Calculated properties

D0c Pt3Al by DFT (PBEsol) => density 17.47 g/cm³, mean distance to the nearest neighbour 2.618 Å, lattice constant a 5.457 Å, lattice constant c 7.818 Å, mean distance from the Al site to its 12 nearest neighbours 2.744 Å [measured: Pt3Al (phase not stated): density 17.453 g/cm³ (X-ray)]
SrAlGeH in P3m1, no. 156 by DFT (PBEsol) => density 4.174 g/cm³, mean distance to the nearest neighbour 2.120 Å, lattice constant a 4.228 Å, lattice constant c 4.837 Å, mean distance from the Sr site to its 3 nearest neighbours 2.483 Å [measured: a = 4.242 Å (295 K, powder X-ray diffraction)]
CuAl2-type CuIn2 in I4/mcm, no. 140 by DFT (PBEsol) => density 8.495 g/cm³, mean distance to the nearest neighbour 2.741 Å, lattice constant a 6.625 Å, lattice constant c 5.223 Å, mean distance from the Cu site to its 10 nearest neighbours 2.767 Å
B2 ruthenium aluminide, uniaxial strain ε = -1.6% along [110] by DFT (PBEsol) => density 8.127 g/cm³, mean distance to the nearest neighbour 2.556 Å, shortest distance from Al to its first shell of neighbours 2.556 Å, longest distance from Al to its first shell of neighbours 2.587 Å, mean transverse strain 0.442 % [measured: unstrained RuAl (CsCl type (B2), Pm-3m): density 7.87 g/cm³ (theoretical density)]
calcium digermanide in I4/mmm, no. 139 by r2SCAN meta-GGA => density 4.096 g/cm³, mean distance to the nearest neighbour 2.525 Å, lattice constant a 4.285 Å, lattice constant c 8.183 Å, mean distance from the Ge site to its first shell of neighbours 2.323 Å
Pd2CuIn in P-6m2, no. 187 by r2SCAN meta-GGA => density 10.17 g/cm³, mean distance to the nearest neighbour 2.634 Å, lattice constant a 3.016 Å, lattice constant c 8.110 Å, mean distance from the Pd site to its 12 nearest neighbours 2.845 Å
Sc3GaN4 in I4/mmm, no. 139 by DFT (PBEsol) => density 4.988 g/cm³, mean distance to the nearest neighbour 2.197 Å, lattice constant a 4.440 Å, lattice constant c 8.803 Å, mean distance from the Ga site to its 6 nearest neighbours 2.208 Å
NiRu in P4/mmm, no. 123 by DFT (PBEsol) => density 11.13 g/cm³, mean distance to the nearest neighbour 2.564 Å, lattice constant a 2.565 Å, lattice constant c 3.624 Å, mean distance from the Ru site to its 12 nearest neighbours 2.564 Å
LaScAs2 in P4/mmm, no. 123 by DFT (PBEsol) => density 5.627 g/cm³, mean distance to the nearest neighbour 2.896 Å, mean distance from Sc to its 6 nearest neighbours 2.909 Å, mean distance from La to its 6 nearest neighbours 2.909 Å
CaHg2 in P6/mmm, no. 191 by r2SCAN meta-GGA => density 9.560 g/cm³, mean distance to the nearest neighbour 3.029 Å, lattice constant a 4.943 Å, lattice constant c 3.623 Å, mean distance from the Ca site to its 14 nearest neighbours 3.415 Å [measured: a = 4.887, c = 3.573 Å (AlB2 type)]
SrCd2Ga2 in I4/mmm, no. 139 by DFT (PBEsol) => density 6.595 g/cm³, mean distance to the nearest neighbour 2.770 Å, lattice constant a 4.488 Å, lattice constant c 11.30 Å, mean distance from the Ga site to its 5 nearest neighbours 2.694 Å
zinc-blende beryllium oxide by DFT (PBEsol) => density 3.044 g/cm³, mean distance to the nearest neighbour 1.642 Å, lattice constant a 3.793 Å, shortest distance from Be to another atom 1.642 Å [measured: BeO (wurtzite, P63mc): density 3.01 g/cm³ (X-ray density)]
KYS2 in R-3m, no. 166 by DFT (PBEsol) => density 3.187 g/cm³, mean distance to the nearest neighbour 2.841 Å, lattice constant a 3.994 Å, lattice constant c 21.73 Å, mean distance from the Y site to its 6 nearest neighbours 2.738 Å [measured: a = 4.022, c = 21.856 Å (NaFeO2 type)]
Pt3Ni2 in P-3m1, no. 164 by DFT (PBEsol) => density 16.41 g/cm³, mean distance to the nearest neighbour 2.462 Å, lattice constant a 4.052 Å, lattice constant c 4.999 Å, mean distance from the Pt site to its first shell of neighbours 2.650 Å
MgZn in Pmma by r2SCAN meta-GGA => density 4.329 g/cm³, mean distance to the nearest neighbour 2.807 Å, mean distance from Zn to its 12 nearest neighbours 2.895 Å, mean distance from Mg to its 12 nearest neighbours 2.915 Å
LaZn in Pm-3m, no. 221, (110) biaxial strain, ε = -0.5% by DFT (PBEsol) => density 6.802 g/cm³, mean distance to the nearest neighbour 3.179 Å, shortest distance from Zn to its first shell of neighbours 3.179 Å, longest distance from Zn to its first shell of neighbours 3.196 Å, strain normal to the (110) plane 0.312 %
A15 V3Ir in Pm-3n by DFT (PBEsol) => density 10.83 g/cm³, mean distance to the nearest neighbour 2.435 Å, lattice constant a 4.730 Å, mean distance from the V site to its 14 nearest neighbours 2.749 Å [measured: a = 4.786 Å (diffraction)]
SrZn2Sb2 in P-3m1, no. 164 by r2SCAN meta-GGA => density 5.626 g/cm³, mean distance to the nearest neighbour 2.835 Å, lattice constant a 4.510 Å, lattice constant c 7.739 Å, mean distance from the Sr site to its 6 nearest neighbours 3.347 Å [measured: a = 4.503, c = 7.721 Å (polycrystal)]
anti-CdI2-type silver oxide by DFT (PBEsol) => density 9.364 g/cm³, mean distance to the nearest neighbour 2.296 Å, lattice constant a 3.089 Å, lattice constant c 4.974 Å, mean distance from the Ag site to its 3 nearest neighbours 2.296 Å [measured: a = 3.072, c = 4.941 Å (CdI2 type (C6), high-pressure phase); Ag2O (Pn-3m): density 7.1 g/cm³ (293 to 298 K)]
SiTiN2 in R-3m, no. 166 by r2SCAN meta-GGA => density 5.048 g/cm³, mean distance to the nearest neighbour 1.979 Å, lattice constant a 2.763 Å, lattice constant c 15.52 Å, mean distance from the Si site to its 6 nearest neighbours 1.893 Å
Al2NbRu3 in P4/mmm by DFT (PBEsol) => density 8.880 g/cm³, mean distance to the nearest neighbour 2.619 Å, lattice constant a 3.060 Å, lattice constant c 8.986 Å, mean distance from the Al site to its 8 nearest neighbours 2.621 Å
wurtzite mercury sulfide by DFT (PBEsol) => density 7.564 g/cm³, mean distance to the nearest neighbour 2.547 Å, lattice constant a 4.167 Å, lattice constant c 6.795 Å, mean distance from the Hg site to its 4 nearest neighbours 2.550 Å [measured: HgS (cinnabar, P3121): density 8.18 g/cm³ (298 K, approximate)]
CaHgZnTe3 in P3m1, no. 156 by DFT (PBEsol) => density 5.508 g/cm³, mean distance to the nearest neighbour 2.762 Å, lattice constant a 4.529 Å, lattice constant c 11.69 Å, mean distance from the Ca site to its 4 nearest neighbours 2.989 Å
Na4Cl3F in Pm-3m, no. 221 by DFT (PBEsol) => density 2.234 g/cm³, mean distance to the nearest neighbour 2.723 Å, lattice constant a 5.446 Å, mean distance from Cl to its 6 nearest neighbours 2.723 Å, mean distance from F to its 6 nearest neighbours 2.723 Å